According to r²SCAN, α-YSF [P4/nmm] has a net magnetization of 0.00 Bohr magnetons per atom.

According to r2SCAN+U, manganosite (MnO) has a net magnetization of 0.00 Bohr magnetons per atom.

At the r²SCAN level, Mn6NiZnSn [P3m1] shows a net magnetization of 0.00 Bohr magnetons per atom.

According to r²SCAN, RbCoO2 [I-42d] has a net magnetization of 0.00 Bohr magnetons per atom.

According to r2SCANh, MnCl [Pm-3m] has a net magnetization of 0.00 Bohr magnetons per atom.

At the PBE level, Mn2Ni3Ge [I4/mmm] shows a net magnetization of 0.64 Bohr magnetons per atom.

According to r2SCAN+U, LiMnO2 [I41/amd] has a net magnetization of 0.00 Bohr magnetons per atom.

According to r²SCAN, LaMnSiF [P4/nmm] has a net magnetization of 0.00 Bohr magnetons per atom.

According to r²SCAN, LiF [P63/mmc] has a net magnetization of 0.00 Bohr magnetons per atom.

At the r²SCAN level, MnCo4Be [P4/nmm] shows a net magnetization of 1.52 Bohr magnetons per atom.

At the r2SCAN+U level, MnTi2Cl6 [C2/c] shows a net magnetization of 0.00 Bohr magnetons per atom.

At the r²SCAN level, LaCo2As2 [I4/mmm] shows a net magnetization of 0.40 Bohr magnetons per atom. In experiments on it, the saturation moment per atom is 0.2 μB (single crystal, 2 K, magnetization against field).

According to r2SCAN+rVV10, cubic SrMnO3 has a net magnetization of 0.00 Bohr magnetons per atom.

According to PBE, LaMn2Si2 [I4/mmm] has a net magnetization of 0.00 Bohr magnetons per atom. In the lab, it shows a saturation moment per atom of 0.616 μB (ThCr2Si2 type, powder, 4.2 K, at 20 kOe, Faraday method).

At the PBEsol level, TaW [Pm-3m] shows a net magnetization of 0.00 Bohr magnetons per atom.

At the r²SCAN level, Ti3V2Fe4Sn3 [P-3m1] (remark: the magnetic order is undecided) shows a net magnetization of 0.00 Bohr magnetons per atom.

At the r²SCAN level, TiP-type HfP [P63/mmc] shows a net magnetization of 0.00 Bohr magnetons per atom.

According to PBE, La2Co15Br2 [P-3] has a net magnetization of 1.20 Bohr magnetons per atom.

According to r²SCAN, MnAs [P3m1] has a net magnetization of 0.00 Bohr magnetons per atom. In the lab, MnAs (phase not stated) shows a saturation moment per atom of 1.7 μB (low-temperature saturation value).

At the r2SCAN+rVV10 level, KBa2SbO [P4/mmm] shows a net magnetization of 0.00 Bohr magnetons per atom.

According to r²SCAN, NiFeN [P4/mmm] has a net magnetization of 0.96 Bohr magnetons per atom.